Calculated properties

formula & symmetry & case & method & remark & atomic volume [Å3/atom] & experiment \\
\hline
rock-salt SrTe & Fm-3m & - & PET-MAD-S 1.6 (machine-learned potential) & - & 37.4 & - \\
tetragonal Mg$_2$Sc$_2$Ni & I4/mmm, tetragonal & ε$_{biax}$ = -1% in the (001) plane & r2SCAN & - & 20.0 & - \\
rhombohedral TaO & R$\bar{3}$m, rhombohedral & external pressure of 16 GPa & vdW-DF3-opt1 & - & 10.4 & TaO (Fm-3m) at ambient pressure: volume = 10.81 Å³/atom (diffraction) \\
Ti2Ag & I4/mmm & -1% uniaxial strain along [100] & EAM (force field) & - & 17.8 & - \\
wurtzite CdS & P6$_3$mc, hexagonal & under uniaxial strain of +1% in the [0001] direction & PBEsol & - & 24.8 & unstrained CdS (P63mc): volume = 25.12 Å³/atom (diffraction) \\
orthorhombic Sr$_3$CaS$_3$O & Amm2, orthorhombic & - & PBEsol & - & 23.8 & - \\
rhombohedral GaBP$_2$ & R3m, rhombohedral & ε$_{biax}$ = +2% in the (0001) plane & optPBE-vdW & - & 16.8 & - \\
tetragonal Ru$_2$Pd$_4$NiPtGe$_4$ & I$\bar{4}$2m, tetragonal & - & vdW-DF3-opt1 & - & 14.9 & - \\
tetragonal Mg$_5$ZnO$_6$ & P4/mmm, tetragonal & ε$_{biax}$ = +1% in the (001) plane & rigid-ion Morse (force field) & - & 9.6 & - \\
Ti6Nb4CoPd & I4/mmm & +0.5% biaxial strain in the (110) plane & MACE-MPA-0 (machine-learned potential) & - & 16.6 & - \\
monoclinic RbC$_2$O$_2$ & C2/m, monoclinic & - & LDA & doubtful: it relaxed to a cell whose proportions differ from the given one's by over 8% & 15.0 & - \\
SrPtZnAl2 & I4mm & - & optB88-vdW & - & 20.6 & - \\
rhombohedral MnPtF$_6$ & R$\bar{3}$, rhombohedral & under uniaxial strain of +1% in the [11$\bar{2}$0] direction & PBEsol & - & 14.0 & unstrained MnPtF6 (R-3): volume = 13.30 Å³/atom (diffraction) \\
tetragonal LaPtGe$_2$As & I4mm, tetragonal & - & AM05 & - & 20.0 & - \\
3R-NbS$_2$ & - & ε$_{biax}$ = -1% in the (0001) plane & rVV10 & - & 19.7 & - \\
monoclinic Nb$_2$CP$_2$ & C2/m, monoclinic & - & rVV10 & - & 14.4 & - \\
Cd3Ga3Sb3Se2S & Cm & - & r2SCAN & - & 28.3 & - \\
hexagonal HfNiAs & P6$_3$/mmc, hexagonal & - & PET-OMat-S (machine-learned potential) & - & 15.8 & - \\
B2 PdAl & Pm$\bar{3}$m, cubic & - & OFR2 & - & 14.1 & - \\
tetragonal AgAlCl$_4$ & I$\bar{4}$, tetragonal & - & PET-OMAD-S+D3(BJ) (machine-learned potential) & doubtful: it relaxed to a cell whose proportions differ from the given one's by over 8% & 25.0 & - \\
rhombohedral Hg$_7$Se$_3$Te$_4$ & R3m, rhombohedral & - & HISS & - & 32.1 & - \\
rhombohedral SrLa$_2$HfO$_6$ & R3, rhombohedral & - & r2SCAN & - & 15.9 & - \\
Sc2ZrZn6 & P6/mmm & - & PBEsol & - & 16.6 & - \\
cubic MgHfRuRh & F$\bar{4}$3m, cubic & - & HSE06 & - & 15.8 & - \\